{"formula": "orthorhombic BiCuSCl2", "sg": "Cmcm", "xc": "HSE06+D3", "calculated Eg [eV]": 1.74, "measured": "band gap 1.44 eV (polycrystal, optical transmission)"}
{"formula": "cubic ordered Mg0.25Zn0.75Se", "sg": "P-43m", "xc": "HSE06", "calculated Eg [eV]": 2.58}
{"formula": "CsAgCrTe2", "sg": "Cccm", "xc": "r2SCAN+rVV10", "calculated Eg [eV]": 0.27}
{"formula": "monoclinic As2SeS2", "sg": "P21/c", "xc": "r2SCAN+rVV10", "calculated Eg [eV]": 1.93, "measured": "As2SeS2 (amorphous): optical gap 2.1 eV"}
{"formula": "tetragonal Tl2MgSnS4", "sg": "I-42m", "xc": "HSE06", "calculated Eg [eV]": 1.45}
{"formula": "orthorhombic Nd3NbO7", "sg": "Cmcm", "xc": "HSE06", "remark": "4f levels left out", "calculated Eg [eV]": 4.40}
{"formula": "MnNb2S4", "sg": "Pnnm", "xc": "HSE06+D3", "calculated Eg [eV]": 1.02}
{"formula": "orthorhombic Ac2SeS2", "sg": "Pnma", "xc": "r2SCAN+D4", "calculated Eg [eV]": 1.48}
{"formula": "trigonal Na2Ca6O7", "sg": "P-3m1", "xc": "HSE06", "calculated Eg [eV]": 1.88}
{"formula": "cubic TlAlO2", "sg": "Fd-3m", "xc": "r2SCAN", "calculated Eg [eV]": 2.64}
{"formula": "orthorhombic Rb2MoSe4", "sg": "Pnma", "xc": "HSE06", "calculated Eg [eV]": 1.57}
{"formula": "CsSnCl3", "sg": "R3m", "xc": "r2SCAN+rVV10", "calculated Eg [eV]": 1.37, "measured": "CsSnCl3 (phase not stated): optical gap 2.88 eV (optical transmission)"}
{"formula": "monoclinic WSeBr3", "sg": "C2/m", "xc": "HSE06", "calculated Eg [eV]": 1.78}
{"formula": "monoclinic NaNiF4", "sg": "P21/c", "xc": "r2SCAN+U", "calculated Eg [eV]": 1.54}
{"formula": "half-Heusler NaMgP", "sg": "F-43m", "xc": "HSE06", "calculated Eg [eV]": 2.36}
{"formula": "PdSe2Br6", "sg": "P-1", "xc": "HSEsol", "calculated Eg [eV]": 2.44}
{"formula": "tetragonal PbWO4 (lead tungstate)", "sg": "I41/amd", "xc": "HSE06", "calculated Eg [eV]": 4.78, "measured": "PbWO4 (I41/a): band gap 4.7 eV (thermoluminescence and photocurrent)"}
{"formula": "monoclinic ordered Cs0.5K0.5LuO2", "sg": "P2/m", "xc": "r2SCAN+rVV10", "calculated Eg [eV]": 3.03}
{"formula": "tetragonal ordered Rb0.5Na0.5InTe2", "sg": "I422", "xc": "HSE06", "calculated Eg [eV]": 1.63}
{"formula": "4H-barium manganite", "sg": "P63/mmc", "xc": "r2SCAN", "calculated Eg [eV]": 2.35}
{"formula": "β-sodium gallate", "xc": "HSE06", "calculated Eg [eV]": 4.66}
{"formula": "tetragonal Be2(SO4)F2", "sg": "I-42d", "xc": "DD-r2SCANH", "calculated Eg [eV]": 12.38}
{"formula": "AlO(OH)", "sg": "P21", "xc": "HSE06", "calculated Eg [eV]": 6.23}
{"formula": "tetragonal Ti2FeCoSb2", "sg": "I-42d", "xc": "PBE", "calculated Eg [eV]": 0.00}
{"formula": "orthorhombic ordered Sr0.5Ca0.5O", "sg": "Pmmn", "xc": "HSE06", "calculated Eg [eV]": 4.97}
{"formula": "Cs2AgIBr2", "sg": "Pnma", "xc": "HSEsol", "calculated Eg [eV]": 3.79, "measured": "optical gap 3.53 eV (powder, UV-vis spectrum)"}
{"formula": "orthorhombic Na2SiO3 (sodium metasilicate)", "sg": "Cmc21", "xc": "PBE0", "calculated Eg [eV]": 6.45}
{"formula": "orthorhombic Zr4TiPb3", "sg": "Cmcm", "xc": "PBE", "calculated Eg [eV]": 0.00}
{"formula": "monoclinic RbFe2Cl2F5", "sg": "P21/m", "xc": "HSE06", "calculated Eg [eV]": 4.01}
{"formula": "tetragonal KAg2Br3", "sg": "P-4m2", "xc": "r2SCAN+rVV10", "calculated Eg [eV]": 2.13}
{"formula": "rhombohedral NbMo2Te5I", "sg": "R3m", "xc": "HSE06 with spin-orbit coupling", "calculated Eg [eV]": 0.38}
{"formula": "Rb3AsTe3", "sg": "P-1", "xc": "HSE06", "calculated Eg [eV]": 2.10}